Computed values

| compound | space group | case | method | volume [Å³ per atom] | measured |
|---|---|---|---|---|---|
| cubic SrF2 | Fm-3m | at 6 GPa | DFT-r2SCAN | 15.2 | SrF2 (Fm-3m) at ambient pressure: volume 15.54 Å³/atom (diffraction) |
| stannite Cu2CdSnTe4 | - | at 1.5 GPa | PET-OMAD-S (machine-learned potential) | 28.7 | - |
| Ge3Si7 | Cm | +2% biaxial strain in the (100) plane | Tersoff (force field) | 21.3 | - |
| ordered Mg0.75Zn0.25O | Pm-3m | +1.2% uniaxial strain along [111] | RPBE | 10.2 | - |
| KLaSn2O6 | Pmm2 | - | DFT-PBEsol | 13.9 | - |
| Li2CrNiO4 | Imma | - | PBE+U | 8.9 | - |
| ordered Sr0.5Ba0.5ZrO3 | Fm-3m | - | rigid-ion Morse (force field) | 14.6 | - |
| ScB2N3 | Cm | - | MACE-MPA-0 (machine-learned potential) | 10.6 | - |
| Pb2TeS | R-3m | +3% biaxial strain in the (0001) plane | DFT-PBEsol | 29.9 | - |
| Tl3AsSe3 | R3m | +1% biaxial strain in the (10-10) plane | WC | 28.7 | unstrained Tl3AsSe3 (R3m): volume 28.50 Å³/atom (diffraction) |
| ZrPtS4 | P2/m | +1.5% biaxial strain in the (100) plane | PET-OMAD-S+D3(BJ) (machine-learned potential) | 18.6 | - |
| ordered PbS0.5Se0.5 | C2/m | - | MACE-MPA-0 (machine-learned potential) | 28.7 | - |
| ordered GaTe0.5Se0.25S0.25 | P3m1 | - | PBE+D3(BJ) | 26.4 | - |
| Cd3Ga2O5Cl2 | I4/mmm | - | DFT (LDA) | 13.2 | - |
| NaBiS2 | R-3m | - | PW91 | 24.4 | - |
| CdSnP2 | P3m1 | +1.5% uniaxial strain along [11-20] | DFT-PBE | 26.7 | - |
| SrSc2SnO6 | R32 | at 8 GPa | PET-MAD-S 1.6 (machine-learned potential) | 12.2 | - |
| ordered In0.25Al0.75Sb0.25As0.75 | Cm | - | MACE-MPA-0 (machine-learned potential) | 26.2 | - |
| YScAl2O6 | P21/c | at 7.5 GPa | DFT-PBEsol | 10.8 | - |
| rhombohedral Sb | R-3m | - | DFT-PBEsol | 29.6 | volume 30.20 Å³/atom (diffraction) |
| PtIn2 | I4/mcm | - | DFT-r2SCAN | 20.5 | PtIn2 (Fm-3m): volume 21.48 Å³/atom (diffraction) |
| Sr | Im-3m | - | DFT (LDA) | 46.1 | Sr (Fm-3m): volume 56.32 Å³/atom (diffraction) |
| HfSnSSe3 | P3m1 | -1% biaxial strain in the (0001) plane | MACE-MPA-0+D3(BJ) (machine-learned potential) | 24.1 | - |
| Pd | - | at 5 GPa | LAK | 15.8 | Pd (Fm-3m) at ambient pressure: volume 14.75 Å³/atom (diffraction) |
| Ag5CuSn2 | Pm | - | DFT-r2SCAN | 18.1 | - |
| ordered In0.5Ga0.5N | P3m1 | - | vdW-DF-cx | 13.5 | - |
| PtNi3Ge4 | Pm | +1.5% biaxial strain in the (100) plane | DFT-PBEsol | 14.1 | - |
| CaPbTi2O6 | P4mm | -2.4% uniaxial strain along [110] | PET-OMAD-S (machine-learned potential) | 12.3 | - |
| GeSiN2O | P21 | +0.75% biaxial strain in the (010) plane | MACE-MPA-0 (machine-learned potential) | 13.4 | - |
| ZrWTaC3 | P3m1 | - | PET-OMAD-S (machine-learned potential) | 11.2 | - |
| PbBiGaTe4 | I-4m2 | - | MACE-MPA-0 (machine-learned potential) | 35.0 | - |
| In2ScGa2AlN6 | Cm | +1% uniaxial strain along [001] | DFT-PBEsol | 13.0 | - |